DFT results

Compound  Space group  Case  Theory  Remark  Result  measured
ordered Hf0.5Zr0.5O2  P-4m2  neutral zirconium vacancy, 48-atom supercell, referenced to the pure elements  r2SCAN  -  E_form 16.9 eV  -
chromium telluride (Cr2Te3)  R-3  -  PBEsol  -  wavenumber of the lowest-lying optical phonon at the Brillouin zone centre (negative if imaginary) 83.11 cm⁻¹  -
ScLaBiFeO6  R3  -  PBEsol  not the ground state  largest single-site spin moment (m_max) 3.671 Bohr magnetons  -
Hf2CN  R-3m  molybdenum-on-hafnium substitution (next to 3 C and 3 N), -0.5% biaxial strain in the (0001) plane (cubic {111}), 1 in 16 substituted  PET-MAD-S 1.6 (machine-learned potential)  -  substitution energy 2.5 eV  -
GaAl5As4Sb2  P1  silicon-on-aluminum substitution (site 3 of 5), 1 out of 10  PBE  doubtful  net spin magnetisation per cell 0.049 Bohr magnetons; largest single-site spin moment (m_max) 0.012 Bohr magnetons  -
beta-Sn3N4  -  (0001) facet, 8.7 Å thick layer  LDA  doubtful: it includes the strain energy of another functional's geometry  surface energy per unit area 1.9 J/m^2  -
ZnCdSi2Bi4  I-4  -  SevenNet-0 (machine-learned potential)  -  cell volume per atom 33 A^3/atom  -
ordered Cs0.5Rb0.5Na2BO3  Pmm2  -  PBEsol  doubtful: it includes the strain energy of another functional's geometry  E_f -2.0 eV per atom  -
h-TiAl2  -  -  PBEsol  -  cell parameter a 3.901 angstrom; lattice constant b 12.05 angstrom; c lattice constant 3.972 angstrom; density 3.622 g/cm^3; mean nearest-neighbour (NN) spacing 2.711 angstrom; minimum interatomic distance 2.696 angstrom  a = 3.959, b = 12.094, c = 4.032 Å (diffraction, on the paper's own axes); TiAl2 (I41/amd): density = 3.512 g/cm³ (X-ray density)
niobium vanadium nitride (NbVN2)  P3m1  (11-20) facet, 7.8 Å thick layer  PBE  -  workfunction 3.9 eV  -
ordered Sn0.5Ge1.5Pb  I-4m2  neutral germanium-on-tin antisite, 30-atom supercell, referenced to the pure elements  MACE-MPA-0 (machine-learned potential)  -  E_form 0.1 eV  -
TiSnS4  C2/m  -  PBE+D3(BJ)  without LO-TO splitting  highest-frequency Γ mode without LO–TO splitting 352 cm⁻¹  -
Sb2Se3  Pnma  2D sheet, 1 monolayer  r2SCAN+D3(BJ)-ATM  -  calculated bandgap energy 1.1 eV  bulk Sb2Se3 (orthorhombic, Pnma): band gap = 1.2 eV (0 K, approximate)
FeCo2O4  Imma  -  SCAN  -  density of states within about 0.4 eV of the Fermi energy 0.098 states/eV per atom; spin polarization near the Fermi level -31.39 %; largest single-site spin moment (m_max) 4.097 Bohr magnetons  -
Hf2Zr3C2N3  Immm  -  PET-OMAD-S (machine-learned potential)  -  E_f -1.6 eV per atom  -
ordered Mg0.5Zn0.5Se  R3m  (11-20) facet, 8.3 Å thick layer  PBE  -  surface energy per unit area 0.4 J/m^2  -
vanadium tantalum carbide (VTaC2)  R-3m  -  r2SCAN  -  density of states within about 0.4 eV of the Fermi energy 0.417 states/eV per atom  -
ThSc  P4/mmm  -  PBEsol  -  modulus of rigidity (Hill average) 30.04 GPa; VRH Young's modulus 76.82 GPa; Poisson's ratio (Voigt–Reuss–Hill average) 0.279; longitudinal sound velocity v_l (polycrystalline) 3.400 km s⁻¹; aggregate shear-wave velocity V_S 1.883 km s⁻¹; elastic Debye temperature θ_D 207.8 K  -
ordered CuGa0.5In0.5O2  P-3m1  -  PBEsol  -  cell parameter a 3.138 angstrom; c lattice constant 11.54 angstrom  -
ordered Al0.5Ga0.5As  P4/mmm  -  PBE  doubtful: it includes the strain energy of another functional's geometry  AlAs–GaAs mixing energy (Fm-3m endmembers as reference) 5.073 meV/atom  -
B1 ZrN  -  (110) facet, 8.0 Å thick layer  WC  -  density of states within about 0.2 eV of the Fermi energy 0.512 states/eV per atom  -
ordered Sn0.5Ge0.25Si0.25O2  I-4  -  MACE-MPA-0 (machine-learned potential)  -  E_f -1.9 eV per atom  -
nickel gallium antimonide (Ni2GaSb)  Pmn21  -  PET-OMat-S (machine-learned potential)  -  modulus of rigidity (Hill average) 34.04 GPa; VRH Young's modulus 91.52 GPa  -
CuAu-type NaBi  -  neutral sodium-on-bismuth antisite, supercell of 32 atoms  PBEsol  -  density of states within about 0.4 eV of the Fermi energy 0.386 states/eV per atom  -
Ag2PdO2  Immm  (010) surface, 11.4 Å film  LAK  -  workfunction 4.9 eV  -
intermetallic TaCr2  P63/mmc  (10-10) facet, 4.2 Å thick layer  r2SCAN  doubtful: it includes the strain energy of another functional's geometry  surface energy per unit area 3.5 J/m^2  -
hafnium zirconium sulfide (HfZr2S6)  P-3m1  (11-20) facet, 4.7 Å thick layer  LDA  -  CBM depth below vacuum 5.0 eV  -
TaMoS2Se2  P3m1  neutral selenium-on-sulfur antisite (next to 3 Ta), supercell of 24 atoms  optB88-vdW  doubtful  density of states within about 0.4 eV of the Fermi energy 0.353 states/eV per atom  -
PbB2SnO6  R-3  -  HSE06@PBE  -  calculated widest gap in the density of states around E_F 4.779 eV; calculated E_LUMO − E_HOMO 4.779 eV  -
intermetallic MgPb  Pmma  (100) facet, 10.7 Å thick layer  PBE  -  calculated bandgap energy 0.0 eV  -
marcasite-type CrSb2  -  (001) facet, 4.7 Å thick layer  r2SCAN  not the ground state  density of states within about 0.2 eV of the Fermi energy 0.379 states/eV per atom; spin polarization near the Fermi level 39.26 %; largest single-site spin moment (m_max) 3.736 Bohr magnetons  -
indium arsenide (InAs)  -  film with its surfaces parallel to the (110) planes, t ≈ 9 Å, outermost As atoms replaced with N  PBEsol  -  VBM depth below vacuum 4.9 eV  -